First-principles data

formula	space group	system	theory	remark	result	measured
Bi2O2Pb5	P4/mmm	-	HSE06	-	theoretical band gap 0.00 eV	-
Cu3IrTa4	Pmmm	-	HSE06	-	volume per atom 15.1 A^3/atom	-
CMo3NRu	Imm2	-	MACE-MPA-0 (machine-learned potential)	-	Hill-averaged shear modulus GH 81.04 GPa; modulus of elasticity (Hill average) 217.7 GPa; VRH Poisson's ratio 0.343; polycrystalline longitudinal elastic wave velocity vl 5.963 km s⁻¹; polycrystalline shear wave velocity 2.916 km s⁻¹; Debye temperature derived from elastic moduli 425.3 K	-
ordered Cd0.25Hg0.75Ge0.5Si0.5P2	C2	at the lattice parameters of CdHg3Sn2Si2P8	optB86b-vdW	-	electronic density of states near the Fermi level (within about 0.4 eV) 0.216 states/eV per atom	-
HfNbSi2TaW	Cm	-	r2SCAN	-	lattice parameter a 8.744 angstrom; b-axis length 5.075 angstrom; length of lattice vector c 6.175 angstrom; crystallographic density Dx 11.84 g/cm3; mean nearest-neighbour (NN) spacing 2.603 angstrom	-
Cl2NiO2Sr2	I4/mmm	(101)-layered antiferromagnetic order	HSE06	-	largest atomic spin magnetic moment 0.037 μ_B	-
H3Se2	P1	at a pressure of 1 GPa	TASK	-	electron effective mass 0.52 m_0	-
CoS5U2	C2/c	(001)-plane biaxial strain: +3%	HSE06	-	largest atomic spin magnetic moment 1.895 μ_B; elastic strain energy 11.39 meV atom⁻¹; mean in-plane stress σ∥ (positive = tensile) 2.958 GPa	-
BaRhSi	P213	(110)-plane biaxial strain: -2%	LDA	-	electronic density of states near the Fermi level (within about 0.4 eV) 0.694 states/eV per atom	-
Al2In3N2P3	R3m	(0001)-plane biaxial strain: -3%	PET-MAD-S 1.6 (machine-learned potential)	-	elastic strain energy 22.13 meV atom⁻¹; mean in-plane stress σ∥ (positive = tensile) -6.300 GPa	-
Pd5Si2	C2/c	-	r2SCAN	-	lattice parameter a 12.91 angstrom; b-axis length 5.856 angstrom; length of lattice vector c 5.513 angstrom; crystallographic density Dx 9.461 g/cm3; mean nearest-neighbour (NN) spacing 2.370 angstrom; conventional-cell β 97.75 deg	-
GeO5Pb3	P-43m	-	AM05	-	theoretical band gap 1.46 eV	-
Ga5PAs4	Imm2	-	HSE03	-	theoretical band gap 1.47 eV	Ga5PAs4 (alloy, F-43m): band gap 1.62 eV (300 K)
Bi2KO6Sc	R3	R3 configuration, 100% heteroatomic pairs	HSE06	-	theoretical band gap 1.56 eV	-
Ca8Pd	Fm-3m	-	PBEsol	-	volume per atom 37.7 A^3/atom	-
C4Hf5O	Immm	-	HSE06	-	electronic density of states near the Fermi level (within about 0.2 eV) 0.145 states/eV per atom	-
α-O4Sr2V	I4/mmm	(100)-plane biaxial strain: -1%	r2SCAN	-	theoretical band gap 0.00 eV	O4Sr2V (I4/mmm): band gap 0.2 eV (film, optical conductivity)
MgHgS2	Cm	-1% biaxial strain in the (001) plane	LDA	-	volume per atom 23.3 A^3/atom	-
AlPt7	Fm-3m	+2% strain applied along the [111] axis	r2SCAN+SOC	-	elastic strain energy 4.521 meV atom⁻¹; uniaxial stress σ (positive in tension) 4.694 GPa	-
ordered GeSe0.5Te0.5	-	2D sheet	HSE06	doubtful	CBM depth below vacuum 3.32 eV	-
C6H4ClN3	P-1	-	PET-MAD-S 1.6+D3(BJ) (machine-learned potential)	-	ΔEf 0.02 eV atom⁻¹	-
Al6CrZr	P4/mmm	-	HSE06	-	total magnetic moment per atom 0.32 μ_B/atom	-
La2CoAuC	P4/mmm	-	r2SCAN	-	volume per atom 20.9 A^3/atom	-
Sr2In6Si	P-3m1	-	r2SCAN+rVV10+SOC	-	ΔEf -0.33 eV atom⁻¹	-